DFT results

indium monosulfide, 2D form, +1.6% in-plane uniaxial strain perpendicular to the shortest lattice vector
functional: GGA-PBE
computed band gap: 1.9 eV

orthorhombic Cl4I4NbSb in Imm2
functional: PBE+D3(BJ)
computed band gap: 0.2 eV

trigonal As3Ga5InP3 in P3m1
functional: GGA-PBE
computed band gap: 0.3 eV

tetragonal AlInS4Zn in I-4
functional: HSE06@PBE
computed band gap: 3.4 eV

TaNbP2 in Imm2
functional: MS2
computed band gap: 0.0 eV

Na4TeO5 in P-1, at 16 GPa
functional: HSE06@PBE
computed band gap: 4.4 eV

SnWO5 in Pm, at 10 GPa
functional: GGA-PBE
remark: doubtful
computed band gap: 0.6 eV

PbSnO3 in Pm-3m, on the lattice of PbTiO3
functional: PW91
computed band gap: 2.9 eV
expt.: unstrained PbSnO3 (Fd-3m): band gap 2.8 eV (powder, UV-vis diffuse reflectance)

cubic barium zirconate in Pm-3m, pressure: 1.5 GPa
functional: GGA-PBE
computed band gap: 3.2 eV
expt.: BaZrO3 (Pm-3m) at ambient pressure: band gap 4.93 eV (powder, diffuse reflectance)

GeO2 in Pa-3, on the lattice of RuO2
functional: vdW-DF-cx
computed band gap: 0.4 eV
expt.: unstrained GeO2 (rutile, P42/mnm): band gap 4.68 eV

K2ClI in P4/mmm
functional: HSE06@PBE
computed band gap: 5.2 eV

hexagonal GeInNi4 in P-6m2
functional: GGA-PBEsol
computed band gap: 0.0 eV

trigonal Mo2N3Ta in P-3m1, pressure: 6 GPa
functional: r²SCAN
computed band gap: 0.0 eV

orthorhombic GeO6Si2 in C222
functional: HSE06@PBE
computed band gap: 6.4 eV

monoclinic AlBN2 in Cm, -1.6% isotropic strain within the (100) plane
functional: HSE06@PBE
computed band gap: 4.5 eV

monoclinic CaO6PbTiZr in Pm, +3% isotropic strain within the (010) plane
functional: optB88-vdW+U
computed band gap: 3.3 eV

monoclinic C2Ge3Si4Sn in Cm, uniaxial [001] strain of -2%
functional: GGA-PBEsol
computed band gap: 0.0 eV

cubic RhRu in Pm-3m
functional: GGA-PBEsol
computed band gap: 0.0 eV

NbV in Cmmm
functional: WC
computed band gap: 0.0 eV

monoclinic Al2GaIn3Sb6 in Cm
functional: DFT-LDA
computed band gap: 0.2 eV

orthorhombic O9Pb3Ti2Zr in Pmm2, -0.8% isotropic strain within the (001) plane
functional: GGA-PBE
computed band gap: 2.2 eV

trigonal Ga2In2SSe3 in P3m1
functional: optB88-vdW
computed band gap: 0.5 eV

trigonal S3SeSn2 in P3m1, pressure: 0.5 GPa
functional: GW (G0W0@PBE)
computed band gap: 1.2 eV

monoclinic GaInO3 in Cm, uniaxial [010] strain of -1%
functional: HSEsol
computed band gap: 2.7 eV
expt.: unstrained GaInO3 (β-Ga2O3 type, C2/m): band gap 3.3 eV (approximate)

tetragonal AlNi6Pd in P4/mmm, +0.8% isotropic strain within the (001) plane
functional: GGA-PBEsol
computed band gap: 0.0 eV

rhombohedral Sb2V3 in R-3m, +2% isotropic strain within the (0001) plane
functional: GGA-PBE
computed band gap: 0.0 eV
expt.: unstrained Sb2V3 (R-3m): band gap 0 eV (a metal, no gap)

Cu2CdSnO4 in C2/m, +0.75% biaxial strain in the (001) plane
functional: HSEsol
computed band gap: 1.4 eV

trigonal MgO5Zn4 in P3m1, P3m1 chemical order, 20% hetero-pairs
functional: mBJ
computed band gap: 2.8 eV
expt.: Zn0.8Mg0.2O (alloy, wurtzite, P63mc): optical gap 3.75 eV (film, 300 K, nominal composition, Mg fraction 0.1725 by EDX, Tauc plot of absorption)

trigonal AlN2Y in P3m1, constrained to the InAlN2 lattice
functional: GGA-PBE
computed band gap: 1.8 eV

orthorhombic Au2CsGe8Rb5 in Pmm2
functional: PBE0@PBE
remark: doubtful: the step to a band edge, which was taken from another method's bands, may not hold here
computed band gap: 2.0 eV

Sn3S4Se2 in Cm, -2.25% biaxial strain in the (001) plane
functional: PBE+D3(BJ)
computed band gap: 0.8 eV

rhombohedral C2NbW in R-3m
functional: revPBE
computed band gap: 0.0 eV